Q: What does LDA give for the (101) surface of Li2PdH4 (I4/mmm) (14.7 Å film)?
A: The valence band maximum below the vacuum level is 5.55 eV.

Task: estimate the PBE+D3(BJ) result for a sheet of Mo3S4Se2 (Cm) (1 layer) (remark: doubtful).
Answer: valence band maximum below the vacuum level 5.42 eV

Task: estimate the r2SCAN result for a 2D slab of NbS2I2.
Answer: valence band maximum below the vacuum level 5.76 eV

Task: estimate the r2SCAN+SOC result for a sheet of BiTeI (P3m1) (1 layer) (remark: doubtful).
Answer: valence band maximum below the vacuum level 6.08 eV

Task: estimate the PBEsol result for the (010) ordered In0.5Sc0.5N surface (#8) (8.9-Å-thick slab).
Answer: valence band maximum below the vacuum level 4.55 eV

Q: What does LDA give for the (11-20) GaCuS2 surface (#156) (3.7-Å-thick slab)?
A: The valence band maximum below the vacuum level is 5.77 eV.

Task: estimate the PBEsol result for the (010) SiGe2N4 surface (#11) (4.5-Å-thick slab).
Answer: valence band maximum below the vacuum level 6.05 eV

Task: estimate the PBE result for the (11-20) surface of ZnSnN2 (R3m) (10.2 Å film).
Answer: valence band maximum below the vacuum level 5.04 eV

Q: What does PBE+D3 give for the (100) orthorhombic MgGeN2 surface (13.8-Å-thick slab)?
A: The valence band maximum below the vacuum level is 4.83 eV.

Task: estimate the LDA result for the (11-20) surface of Pb2SSe (R-3m) (8.6 Å film).
Answer: valence band maximum below the vacuum level 4.97 eV

Task: estimate the HSEsol result for a 2D slab of BiSb3Te6 (#6) (2-layer stack).
Answer: valence band maximum below the vacuum level 5.01 eV

Q: What does r2SCAN give for the (110) cubic SbNa3 surface (5.3-Å-thick slab)?
A: The valence band maximum below the vacuum level is 3.05 eV.
As measured, SbNa3 (P63/mmc) has an ionisation energy of 3.1 eV (film, photoelectric threshold energy, photoemission threshold).

Task: estimate the LDA result for the (001) AlGaInN3 surface (#4) (14.6-Å-thick slab).
Answer: valence band maximum below the vacuum level 6.35 eV

Q: What does PBE+D3(BJ) give for the (001) GaCsS2-mC16 surface (16.6-Å-thick slab)?
A: The valence band maximum below the vacuum level is 5.23 eV.

Task: estimate the LDA result for a sheet of Ga2TeSe (P-3m1) (3 layers) (remark: doubtful).
Answer: valence band maximum below the vacuum level 5.03 eV

Task: estimate the PBE result for a sheet of WMoTe4 (under +0.8% of biaxial strain in its plane).
Answer: valence band maximum below the vacuum level 4.80 eV

Task: estimate the PBE+D3(BJ) result for a 2D slab of ZnTa2S4 (#164) (layer number N = 1).
Answer: valence band maximum below the vacuum level 5.44 eV

Task: estimate the LDA result for the (010) ordered Si0.5Sn0.5 surface (#44) (4.2 Å slab, dangling bonds saturated with H).
Answer: valence band maximum below the vacuum level 4.50 eV

Q: What does PBEsol+D3(BJ) give for the (010) Ga3As2Sb surface (#44) (18.5-Å-thick slab)?
A: The valence band maximum below the vacuum level is 4.50 eV.

Task: estimate the HSE06@PBE result for a sheet of GaS (R3m) (2 layers).
Answer: valence band maximum below the vacuum level 6.43 eV
As measured, GaS (P63/mmc) has an ionisation energy of 6.5 eV (ultraviolet photoemission in ultrahigh vacuum).

Task: estimate the HSE06@PBE result for the (010) ordered In0.4Ga0.4Al0.2As surface (#8) (8.2-Å-thick slab).
Answer: valence band maximum below the vacuum level 5.39 eV

Task: estimate the PBEsol result for the (100) surface of MgHg4Te5 (I-4m2) (4.6 Å film).
Answer: valence band maximum below the vacuum level 5.16 eV

Q: What does LDA give for the (100) CeO2 surface (#141) (6.4-Å-thick slab)?
A: The valence band maximum below the vacuum level is 5.34 eV.
In the lab, CeO2 (Fm-3m) shows an ionisation energy of 7.6 eV (film, (100) face, photoelectron spectroscopy).

Task: estimate the HSE06 result for a (100) film of RbAuS (about 10 Å thick, with Tl for the outermost Au).
Answer: valence band maximum below the vacuum level 5.04 eV

Task: estimate the HSE06 result for a 2D slab of alpha-GeSe (3-layer stack).
Answer: valence band maximum below the vacuum level 4.85 eV
In experiments on GeSe (orthorhombic layered, Pnma), the ionisation energy is 5.48 eV (XPS).

Task: estimate the PBE result for the (110) cubic Na2S surface (7.0-Å-thick slab).
Answer: valence band maximum below the vacuum level 4.45 eV

Task: estimate the HSE06@PBE result for the (100) surface of HfGeO4 (Cmmm) (6.5 Å film).
Answer: valence band maximum below the vacuum level 9.31 eV

Task: estimate the PBE result for a thin film exposing the (0001) face of Ge3N4 (around 8 angstroms thick, outermost nitrogen swapped out for phosphorus).
Answer: valence band maximum below the vacuum level 5.72 eV

Task: estimate the PBEsol result for the (001) Na3AsS4 surface (#217) (14.0-Å-thick slab).
Answer: valence band maximum below the vacuum level 5.95 eV

Task: estimate the PBE0@PBE result for the (100) surface of alpha-cristobalite SiO2 (P41212) (5.0 Å film).
Answer: valence band maximum below the vacuum level 10.30 eV
Experimentally, SiO2 (amorphous) has an ionisation energy of 9.4 eV.

Q: What does PBEsol give for the (001) PbCl2-type ThS2 surface (8.6-Å-thick slab)?
A: The valence band maximum below the vacuum level is 6.72 eV.

Q: What does LDA give for a 2D slab of ordered Sb2Se0.5Te2.5 (#12) (layer number N = 1)?
A: The valence band maximum below the vacuum level is 4.97 eV.